{"formula": "AuBe5-type ZrNi5", "xc": "HSE06+D3", "total magnetic moment per atom [μ_B/atom]": 0.3}
{"formula": "indium monobromide (InBr)", "sg": "#63", "xc": "PBEsol", "ΔH_f [eV/atom]": -0.6, "observed": "formation enthalpy = -173.8 kJ/mol (298 K)"}
{"formula": "hcp Tb", "sg": "P63/mmc", "xc": "r2SCAN", "stiffness matrix element C33 [GPa]": 78.2, "stiffness matrix element C44 [GPa]": 25.0, "stiffness matrix element C66 [GPa]": 27.0, "observed": "C33 = 74.39 GPa (α, close-packed hexagonal, single crystal, 300 K), C44 = 21.8 GPa (hexagonal, single crystal, 298 K)"}
{"formula": "Ba2YInSe5", "sg": "#36", "xc": "r²SCAN0", "ΔH_f [eV/atom]": -2.0}
{"formula": "perovskite RbMnF3", "sg": "Pm-3m", "xc": "PBE+D3", "site-resolved spin magnetic moment of Mn [Bohr magnetons]": 4.16}
{"formula": "YbPO4", "sg": "I41/amd", "xc": "rVV10", "total magnetic moment per atom [μ_B/atom]": 0.2}
{"formula": "scheelite-type CaMoO4", "sg": "I41/a", "xc": "HSEsol", "B_0 [GPa]": 86, "observed": "bulk modulus = 80 GPa"}
{"formula": "tetragonal CsAuBr3 perovskite", "sg": "I4/mmm", "xc": "revTPSS", "calculated smallest direct band-gap energy E_g,dir [eV]": 0.60, "observed": "band gap = 1.6 eV"}
{"formula": "LaCoGe3", "sg": "#107", "xc": "PBE", "longitudinal sound velocity [km/s]": 4.78, "v_T [km/s]": 2.73, "Debye temp. [K]": 338}
{"formula": "cadmium(II) telluride (CdTe)", "xc": "BEEF-vdW", "orientation-averaged shear modulus G [GPa]": 12.2, "E_iso [GPa]": 32.5, "ν_iso": 0.332, "stiffness matrix element C11 [GPa]": 42.2, "stiffness matrix element C12 [GPa]": 27.1, "stiffness matrix element C13 [GPa]": 27.1, "observed": "shear modulus = 14.2 GPa, Young's modulus = 37 GPa (zincblende), Poisson's ratio = 0.4, C11 = 53.51 GPa (zincblende, 298 K), C12 = 36.5 GPa (zinc blende)"}
{"formula": "green phase BaYb2CuO5", "xc": "revPBE", "average volume per atom [Å3/atom]": 14, "observed": "volume = 13.28 Å³/atom (diffraction)"}
{"formula": "HfB2O5", "sg": "P21/c", "xc": "r²SCAN+D3", "stiffness matrix element C33 [GPa]": 468, "stiffness matrix element C44 [GPa]": 161, "stiffness matrix element C66 [GPa]": 138}
{"formula": "yttrium disilicide (YSi2)", "sg": "#191", "xc": "revTPSS", "ΔH_f [eV/atom]": -0.7}
{"formula": "3R-copper aluminum dioxide", "xc": "r²SCAN0", "static relative permittivity": 8, "observed": "static permittivity = 5.5 (single crystal, along c, polarized infrared reflectance)"}
{"formula": "CuCrO2", "sg": "R-3m", "xc": "r2SCAN", "average volume per atom [Å3/atom]": 11, "observed": "volume = 10.91 Å³/atom (diffraction)"}
{"formula": "scheelite lutetium lithium fluoride", "xc": "HSE06+D3", "stiffness matrix element C33 [GPa]": 183, "stiffness matrix element C44 [GPa]": 43.6, "stiffness matrix element C66 [GPa]": 24.8}
{"formula": "ScAu2", "sg": "#139", "xc": "rev-vdW-DF2", "ΔH_f [eV/atom]": -0.9, "observed": "formation enthalpy = -250.2 kJ/mol (high-temperature direct synthesis calorimetry)"}
{"formula": "Ce3Ga3Ge2O10S3", "sg": "#190", "xc": "PBE", "calculated E_g [eV]": 0.0}
{"formula": "Cs2Ba3(P2O7)2", "sg": "#19", "xc": "r²SCAN+D3", "average volume per atom [Å3/atom]": 17, "observed": "volume = 17.60 Å³/atom (296 K, diffraction)"}
{"formula": "Co3O4", "sg": "Fd-3m", "xc": "HSE06", "stiffness matrix element C33 [GPa]": 326, "stiffness matrix element C44 [GPa]": 122, "stiffness matrix element C66 [GPa]": 122}
{"formula": "calcium subnitride (Ca2N)", "sg": "#166", "xc": "AM05", "stiffness matrix element C33 [GPa]": 56.6, "stiffness matrix element C44 [GPa]": 3.5, "stiffness matrix element C66 [GPa]": 37.5}
{"formula": "AuCl3", "sg": "P21/c", "xc": "MACE-MPA-0 (a learned potential that was trained on PBE), at its own relaxed structure and not DFT's", "average volume per atom [Å3/atom]": 32, "observed": "volume = 26.81 Å³/atom (diffraction)"}
{"formula": "monoclinic gallium monotelluride", "xc": "PBEsol", "remark": "of the electrons alone, at long wavelengths", "refractive index n": 3.26, "refractive index anisotropy (Δn)": 0.270}
{"formula": "monoclinic potassium chlorate(V)", "xc": "PBEsol", "calculated smallest direct band-gap energy E_g,dir [eV]": 5.40, "observed": "band gap = 8.0 eV (reflection and photoemission yield spectra)"}